Compound, Symmetry, Case, Functional, Remark, Result, experiment
Re2Se3Te, -, sheet, PBE, -, DOS within ~0.2 eV of E_F 0.287 states/eV per atom, -
Cu3NiO3, R-3c, -, PBE+U, -, volume 12.6 Å³/atom, -
CoSb3 (cobalt triantimonide), Im-3, -, PBE, -, a-axis length 9.111 angstrom; ρ 7.452 g/cm³; mean nearest-neighbour (NN) spacing 2.539 angstrom, "a = 9.039 Å (skutterudite, 298 K), density = 7.64 g/cm³ (skutterudite, 298 K, X-ray density)"
ordered Ba0.5Sr0.5TiO3, R3m, -1% equibiaxial strain in (0001), r2SCANh, -, "theoretical direct gap E_g,dir 3.289 eV", "Ba0.5Sr0.5TiO3 (alloy, Pm-3m): smallest direct gap = 3.96 eV (film, optical transmittance)"
MoSSe, -, two-dimensional crystal, r²SCAN, -, conduction band minimum below the vacuum level 4.21 eV, -
NaGaSe2, I4/mcm, -, PET-OMat-S (machine-learned potential), without LO-TO splitting, maximum zone-center phonon frequency (no LO-TO splitting) 267 cm⁻¹, -
ScVInC, P-6m2, -, PET-OMat-S (machine-learned potential), -, volume 15.8 Å³/atom, -
Se, P3121, -0.75% biaxial strain in the (0001) plane, PBE+D3(BJ), -, lowest ω_opt(Γ) (< 0 if imaginary) 128.9 cm⁻¹, -
ordered Cs0.5Li0.5PbCl3, P4/mmm, -, LDA, -, a-axis length 5.496 angstrom; lattice constant c 11.02 angstrom; ρ 3.825 g/cm³; mean nearest-neighbour (NN) spacing 2.968 angstrom, -
TbCr6Si6, P6/mmm, -, PBE, -, formation enthalpy -0.35 eV atom⁻¹, -
HfMoN2, Pmmn, with the lattice vectors of HfZrN2, PBEsol, -, mean nearest-neighbour (NN) spacing 2.233 angstrom; mean distance d_avg of the 6 nearest atoms from the Mo site 2.228 angstrom, -
RbAuSe, Cmcm, "(001) biaxial strain, ε_∥ = +4.5%, ε_⊥ = 0", PBEsol, -, ε_∞ (isotropic average) 4.487; directionally averaged long-wavelength refractive index 2.118, -